Computed values

compound  space group  functional  result  measured
Rb$_{2}$K$_{4}$S$_{3}$  Amm2  HSE06  theoretical band gap 3.08 eV  -
Lu2CoMoO6 (lutetium cobalt molybdenum oxide)  #11  r²SCAN+U  maximum local magnetic moment 2.59 μ_B; net magnetization 0.00 T; energy gain of the FM state over the most stable alternative spin configuration -20 meV per magnetic atom  -
Cs$_{2}$TcBr$_{6}$  Fm$\bar{3}$m  HSE06  theoretical band gap 2.73 eV  -
ThTe2I2  C2/m  r²SCAN+D4  cell volume per atom 41.0 Å^3/atom  volume 39.44 Å³/atom (diffraction)
α-lead tin tetrafluoride  P4/nmm  optB86b-vdW  magnetic moment 0.00 μB/atom  -
Li$_{2}$(IO$_{3}$)$_{2}$(O$_{2}$)  P1  r2SCAN  ΔE$_{f}$ -0.76 eV/atom  -
BaAu2SnS4  C2221  HSE06  theoretical smallest direct gap 1.82 eV  -
CsMnHfF$_{7}$  Amm2  r²SCAN+U  density 5.24 g cm⁻³; energy above the convex hull of competing phases 39 meV/atom  -
CsLuI2Cl2  C2/c  r²SCAN+rVV10  cell volume per atom 41.2 Å^3/atom  -
Mn$_{4}$Fe$_{2}$BeSi$_{2}$  Amm2  PBE  theoretical band gap 0.00 eV  -
VFeB$_{2}$  Amm2  r2SCAN  cell volume per atom 8.6 Å^3/atom  -
CrSeO$_{4}$  Pm  r2SCAN  magnetic moment 0.00 μB/atom  -
SrOsSi  P4/nmm  r2SCAN  magnetic moment 0.00 μB/atom  -
sodium cobalt(II) phosphate (NaCoPO$_{4}$)  Pc  PBE  cell volume per atom 14.5 Å^3/atom  NaCoPO4 (P21/c): volume 13.75 Å³/atom (150 K, diffraction)
KHgAu(CN)3  C2/m  PBEsol  cell volume per atom 19.9 Å^3/atom  -
ScPdBe  Pnma  r2SCAN  cell volume per atom 15.1 Å^3/atom  -